Calculated properties

Calculations on MgSc2GeO6 (P-3m1) (+1.6% biaxial strain in the (0001) plane, other dimensions held) with SevenNet-l3i5 (machine-learned potential) (remark: without LO-TO splitting) yield a highest-frequency Γ mode without LO–TO splitting of 750 cm-1.
With PBEsol, we obtain for MoLaRa2O6 (Fm-3m) (-0.5% (001) biaxial strain) (remark: without LO-TO splitting) a highest-frequency Γ mode without LO–TO splitting of 760 cm-1.
Calculations on Ga2In2P3Sb (R3m) (with the lattice vectors of In2Ga2As3Sb) with PET-OMAD-S (machine-learned potential) (remark: without LO-TO splitting) yield a highest-frequency Γ mode without LO–TO splitting of 314 cm-1.
Calculations on beta-TiAl2O5 (Cmcm) (uniaxial strain ε = +1% along [001]) with r2SCAN (remark: without LO-TO splitting) yield a highest-frequency Γ mode without LO–TO splitting of 891 cm-1.
Calculations on InPO4 (I-4) with SevenNet-0 (machine-learned potential) (remark: without LO-TO splitting) yield a highest-frequency Γ mode without LO–TO splitting of 984 cm-1.
With PET-OMAD-S (machine-learned potential), we obtain for PbS (P21/m) (pressurized to 6 GPa) (remark: without LO-TO splitting) a highest-frequency Γ mode without LO–TO splitting of 272 cm-1. Experiment gives PbS (Fm-3m) at ambient pressure a highest zone-centre phonon of 65.04 cm⁻¹ (300 K, zone-centre TO phonon).
Calculations on H4SnNI3 (R3) with r2SCAN (remark: without LO-TO splitting) yield a highest-frequency Γ mode without LO–TO splitting of 3400 cm-1.
Calculations on ZnCa4O5 (I4) (+1.8% shear deformation between [001] and [110]) with HSE06 (remark: without LO-TO splitting) yield a highest-frequency Γ mode without LO–TO splitting of 455 cm-1.
With HSE06, we obtain for Ba2CoAuN (P4/mmm) (at 4.5 GPa) (remark: without LO-TO splitting) a highest-frequency Γ mode without LO–TO splitting of 828 cm-1.
With r2SCAN, we obtain for cubic Cu3N (uniaxial strain ε = +3% along [111]) (remark: without LO-TO splitting) a highest-frequency Γ mode without LO–TO splitting of 673 cm-1. Experimentally, Cu3N (cubic anti-ReO3, Pm-3m) has a highest zone-centre phonon of 629.1 cm⁻¹ (film, FTIR reflectivity and transmissivity).
Calculations on Al4Ru2Ti3Sc3 (I4/mmm) (+4.5% shear deformation between [100] and [001]) with r2SCAN (remark: without LO-TO splitting) yield a highest-frequency Γ mode without LO–TO splitting of 367 cm-1.
With PBEsol, we obtain for Ga2In3P2Sb3 (C2) (-0.8% (010) biaxial strain) (remark: without LO-TO splitting) a highest-frequency Γ mode without LO–TO splitting of 335 cm-1.
Calculations on SnCsF2Br (Cm) (uniaxial strain ε = -1.5% along [010]) with PBEsol (remark: without LO-TO splitting) yield a highest-frequency Γ mode without LO–TO splitting of 386 cm-1.
With PBEsol, we obtain for cubic MgO2 (-4.5% (001) biaxial strain) (remark: without LO-TO splitting) a highest-frequency Γ mode without LO–TO splitting of 934 cm-1.
With PBEsol, we obtain for WRb3O3F3 (R3) (+3% shear deformation between [1-100] and [11-20]) (remark: without LO-TO splitting) a highest-frequency Γ mode without LO–TO splitting of 899 cm-1.
Calculations on LaLu3O6 (R3) with r2SCAN (remark: without LO-TO splitting) yield a highest-frequency Γ mode without LO–TO splitting of 620 cm-1.
Calculations on RbY2InS4 (P-6m2) with PET-OMAD-S (machine-learned potential) (remark: without LO-TO splitting) yield a highest-frequency Γ mode without LO–TO splitting of 310 cm-1.
With r2SCAN, we obtain for VW2Ta3 (P4/mmm) (remark: without LO-TO splitting) a highest-frequency Γ mode without LO–TO splitting of 237 cm-1.
With PET-OMAD-S (machine-learned potential), we obtain for NbZr5C2N4 (P-6m2) (remark: without LO-TO splitting) a highest-frequency Γ mode without LO–TO splitting of 674 cm-1.
Calculations on Ga3RuMg2 (R-3m) (-3% biaxial (0001) strain at constant perpendicular cell length) with SevenNet-l3i5 (machine-learned potential) (remark: without LO-TO splitting) yield a highest-frequency Γ mode without LO–TO splitting of 341 cm-1.
With r2SCAN, we obtain for Sn2CN4 (Aea2) (remark: without LO-TO splitting) a highest-frequency Γ mode without LO–TO splitting of 2182 cm-1.
Calculations on Zr2Sc2O7 (Fd-3m) with PBEsol (remark: without LO-TO splitting) yield a highest-frequency Γ mode without LO–TO splitting of 787 cm-1.
With MACE-MPA-0 (machine-learned potential), we obtain for Al3Co4Ge (P4/mmm) (-3% (001) biaxial strain) (remark: without LO-TO splitting) a highest-frequency Γ mode without LO–TO splitting of 375 cm-1.
Calculations on AlB2-type CaSi2 (P6/mmm) with PBEsol (remark: without LO-TO splitting) yield a highest-frequency Γ mode without LO–TO splitting of 426 cm-1. Experimentally, CaSi2 (layered Zintl phase, R-3m) has a highest zone-centre phonon of 415 cm⁻¹ (powder, Raman spectroscopy).